First-principles data

PBEsol gives N₂TaV (space group P6̄m2, #187) a volume of 9.5 A^3/atom. LDA predicts that PbSSeSn (space group R3m, #160) has a volume of 25.1 A^3/atom. PET-OMat-S (machine-learned potential) predicts that C₂SiTi (space group R3m, #160) has a volume of 11.9 A^3/atom. PET-OMAD-S+D3(BJ) (machine-learned potential) gives ordered In₀.₅Al₀.₅N (space group R3m, #160) (+3% biaxial strain in the (0001) plane) a volume of 13.2 A^3/atom. rev-vdW-DF2 predicts that ordered GaSe₀.₅S₀.₅ (space group R3m, #160) has a volume of 23.3 A^3/atom. WC gives AlBNP (space group P3m1, #156) (at 2 GPa) a volume of 11.3 A^3/atom. Experimentally, AgMg (Pm-3m) has a volume of 18.00 Å³/atom (diffraction). rSCAN predicts that B2 AgMg has a volume of 18.1 A^3/atom. LDA gives CaGe₂Ni₂ (space group I4/mmm, #139) a volume of 15.5 A^3/atom. Experimentally, AuSn (P63/mmc) at ambient pressure has a volume of 22.35 Å³/atom (diffraction). MACE-MPA-0 (machine-learned potential) gives delta-AuSn (at 2 GPa) a volume of 23.3 A^3/atom. r²SCAN+D3(BJ) predicts that 1T-tin disulfide (-0.5% biaxial strain in the (0001) plane) has a volume of 22.7 A^3/atom. PET-OMat-S (machine-learned potential) gives MgO₃Zn₂ (space group I4̄m2, #119) a volume of 12.3 A^3/atom. In the lab, AgLi (Pm-3m) shows a volume of 15.90 Å³/atom (diffraction). PBEsol predicts that β-AgLi (space group Pm3̄m, #221) has a volume of 15.0 A^3/atom.